optB88-vdW run on Al2S2BrI in Pmm2 finished: calculated smallest direct gap = 1.861 eV
HSE06 hybrid DFT run on Mg3CdZn2Se6 in P3m1 finished: calculated smallest direct gap = 2.231 eV
HSE06 hybrid DFT run on MoN2 in P63/mmc, at 20 GPa finished: calculated smallest direct gap = 1.800 eV
BLYP run on GaInScN3 in P3m1, +0.75% axial strain in the [0001] direction finished: calculated smallest direct gap = 1.663 eV
optB88-vdW run on Sc4Se3STe2 in C2, +2% biaxial strain in (010), no Poisson relaxation finished: calculated smallest direct gap = 1.100 eV
HSE06 hybrid DFT run on GeTe2 (germanium ditelluride) in Fdd2, (001) in-plane biaxial strain of -1.5% finished: calculated smallest direct gap = 1.327 eV
HSE06 hybrid DFT run on KAlSiO4 in I-4 finished: calculated smallest direct gap = 6.469 eV
MN12-SX run on Sc2SiGeO7 in Cm, (001) in-plane biaxial strain of -2.25% finished: calculated smallest direct gap = 6.849 eV
HSE06 hybrid DFT run on MgZn2Se3 in Imm2 finished: calculated smallest direct gap = 2.782 eV
HSE06 hybrid DFT run on BiNaK2 in F-43m, with the lattice vectors of K2NaSb finished: calculated smallest direct gap = 0.770 eV
rev-vdW-DF2 run on Cd6S5Se in P31m finished: calculated smallest direct gap = 0.861 eV
r2SCAN meta-GGA run on MgCdZn4Se6 in Pmm2 finished: calculated smallest direct gap = 1.769 eV
HSE06 hybrid DFT run on SnGeO2 in P4/nmm, -1% uniaxial strain along [100] finished: calculated smallest direct gap = 2.659 eV
HSE06 hybrid DFT run on CdMg3O4 in Pmm2 finished: calculated smallest direct gap = 3.693 eV
SCAN0 run on ScAlO3 (scandium orthoaluminate) in P21/m, (100) in-plane biaxial strain of -1.5% finished: calculated smallest direct gap = 8.099 eV
HSE06 hybrid DFT run on CuRbTe in P-6m2, with the lattice vectors of KCuTe finished: calculated smallest direct gap = 1.908 eV
TASK run on Cd4MgSe5 in I-4 finished: calculated smallest direct gap = 2.474 eV
B3LYP run on Ga4NP2As in Pmm2, with the lattice vectors of Al4NP2As finished: calculated smallest direct gap = 1.516 eV
DFT (PBEsol) run on PbRaSeO6 in P312 finished: calculated smallest direct gap = 1.542 eV
HSE06 hybrid DFT run on CsSbCl6 (caesium hexachloroantimonate) in R-3, (0001) in-plane biaxial strain of -2.4% finished: calculated smallest direct gap = 3.496 eV
AM05 run on chalcopyrite magnesium silicon diphosphide finished: calculated smallest direct gap = 1.288 eV; vs lab value: band gap 2.03 eV (chalcopyrite)
DD-r2SCANH run on Be4CdS4Se in I-4m2 finished: calculated smallest direct gap = 4.401 eV
B3PW91 run on Ba3Hf2O7 in I4/mmm, +1.5% biaxial strain in the (100) plane finished: calculated smallest direct gap = 5.558 eV
HSE06 hybrid DFT run on KAlTe2 in C2 finished: calculated smallest direct gap = 3.086 eV
LAK run on Al3InP3As in Amm2, pressurized to 2 GPa finished: calculated smallest direct gap = 1.702 eV
r2SCAN+rVV10 run on GaIn3Se3S in Cm, pressurized to 2 GPa finished: calculated smallest direct gap = 0.971 eV
DSH run on Zn7CdS5Se3 in P3m1 finished: calculated smallest direct gap = 2.318 eV
DD-RSH-CAM run on 6H-SiC in P63mc, +3% biaxial strain in the (11-20) plane finished: calculated smallest direct gap = 4.179 eV; vs lab value: unstrained SiC (cubic, F-43m): smallest direct gap 6.0 eV (300 K)
PBEsol+D3 run on wurtzite cadmium(II) selenide, pressurized to 4 GPa finished: calculated smallest direct gap = 0.962 eV; vs lab value: CdSe (hexagonal, P63mc) at ambient pressure: band gap 1.74 eV
HSE06 hybrid DFT run on cotunnite-type plumbous bromide in Pnma finished: calculated smallest direct gap = 4.189 eV; vs lab value: band gap 4.1 eV (8 K, two-photon excitation spectroscopy)
r2SCAN0 run on NiAs-type magnesium selenide finished: calculated smallest direct gap = 4.596 eV; vs lab value: MgSe (zinc blende, F-43m): band gap 4.05 eV (300 K)
DSH run on LaFBr2 in P63/mmc, -0.75% uniaxial strain along [11-20] finished: calculated smallest direct gap = 6.445 eV